First-principles data

When monoclinic Pt4ZrS5Se5 in Cm is calculated with HISS+SOC, the calculated min. direct gap is 1.668 eV.
We ran r²SCAN on the (010) surface plane of orthorhombic NaO in Immm (19.4-Å-thick slab) and found that its calculated min. direct gap is 2.025 eV.
When a 2D slab of rhombohedral CaPS3 in R-3 (2-layer slab) is calculated with HSE06+D3, the calculated min. direct gap is 3.984 eV.
We ran HSE on the (010) surface plane of monoclinic AlCuSSe in Cc (3.8-Å-thick slab) and found that its calculated min. direct gap is 3.736 eV.
We ran HSE on monoclinic AgSbS2 in P2/c and found that its calculated min. direct gap is 1.410 eV. Measurements on AgSbS2 (miargyrite, monoclinic, Cc) find a band gap of 1.72 eV (powder, diffuse reflectance spectroscopy).
When the (11-20) surface plane of rhombohedral Zn2Hg2CdS5 in R3m (8.0-Å-thick slab) is calculated with HSE, the calculated min. direct gap is 2.302 eV.
We ran GW (G0W0 from r2SCAN) on the (100) surface plane of orthorhombic PbBrI in Pnma (8.7-Å-thick slab) and found that its calculated min. direct gap is 4.239 eV.
We ran HSE on the (010) surface plane of monoclinic AuBa2N2 in C2/c (4.3-Å-thick slab) and found that its calculated min. direct gap is 0.189 eV.